DFT results

[optPBE-vdW] C38-type MnAlGe: calculated E_gap = 0.00 eV [experiment: band gap = 0 eV (metallic, no gap)]
[DFT (LDA)] PbGeSe2 in Cm (remark: doubtful: the gap is so narrow that the bands may be crossed or inverted): calculated E_gap = 0.11 eV
[hybrid DFT (HSE06)] ScBiO3 in P21/c, (001) surface, 7.5 Å film: calculated E_gap = 4.43 eV
[hybrid DFT (HSE06)] Mg2HfZn3 in P4/mmm, (101) surface, 12.0 Å film: calculated E_gap = 0.00 eV
[PBEsol+DMFT] TaPd2 in Immm, (010) surface, 3.8 Å film: calculated E_gap = 0.00 eV
[DFT (r2SCAN)] open-framework Si (Si24): calculated E_gap = 0.69 eV [experiment: band gap = 1.3 eV (Si24, orthorhombic, direct, approximate value)]
[hybrid DFT (HSE06)] SrMg2P2O8(10-11) in P-3, 7.8 Å slab: calculated E_gap = 5.95 eV
[hybrid DFT (HSE06)] Bi2SbTe(10-10) in R-3m, 8.0 Å slab: calculated E_gap = 0.00 eV
[HISS] HfTi2MoN4(11-20) in P-3m1, 5.9 Å slab: calculated E_gap = 0.00 eV
[HISS] SrRh2Sn2 in I4/mmm, (100) surface, 6.6 Å film: calculated E_gap = 0.00 eV
[DFT (LDA)] ordered Ga0.25Al0.75P0.75As0.25, (11-20)-cut slab, ca. 10 Å thick, in the ordered crystal's own setting: calculated E_gap = 1.59 eV
[hybrid DFT (HSE06)] LaPdPb(10-10) in P-62m, 6.7 Å slab: calculated E_gap = 0.00 eV
[PBEsol+DMFT] TiIrGe in P-6m2: calculated E_gap = 0.00 eV [experiment: TiIrGe (Pnma): band gap = 0 eV (a metal, no gap)]
[hybrid DFT (HSE06)] Sc6Ru5Ge(001) in Immm, 6.7 Å slab: calculated E_gap = 0.00 eV
[hybrid DFT (HSE06)] ordered AgGaSe0.75S1.25 in P1: calculated E_gap = 2.04 eV
[HSEsol+SOC] MgCuAs, (11-20)-cut slab, thickness ≈ 8 Å, indices referred to the ordered cell, Zn substituted for the outermost Mg: calculated E_gap = 0.49 eV
[OFR2] SnGe in P63/mmc: calculated E_gap = 0.00 eV
[hybrid DFT (HSE06)] ScCr6Ge6(10-11) in P6/mmm, 11.5 Å slab: calculated E_gap = 0.00 eV
[PBEsol+DMFT] HfMoGe(001) in Pnma, 8.3 Å slab: calculated E_gap = 0.00 eV
[r²SCAN+D4] AgAl3(100) in P4/nmm, 8.6 Å slab: calculated E_gap = 0.00 eV
[r²SCAN+D3(BJ)-ATM] RhPt2Bi4(001) in C2/m, 12.1 Å slab: calculated E_gap = 0.00 eV
[evGW0@r²SCAN] Li3Al2GaO6 in C2/m: calculated E_gap = 8.42 eV
[HISS] Be3Mn4Si3O12Se in P-43n (remark: not the ground state): calculated E_gap = 4.75 eV
[DFT (LDA)] Pb2SeTe in Pmn21, (110) surface, 12.6 Å film (remark: doubtful: the cells may differ in a second way, such as a distortion that only some of them made, so their differences needn't come from the stated change): calculated E_gap = 0.56 eV [experiment: bulk PbSe0.5Te0.5 (alloy, Fm-3m): band gap = 0.3 eV (300 K, optical gap)]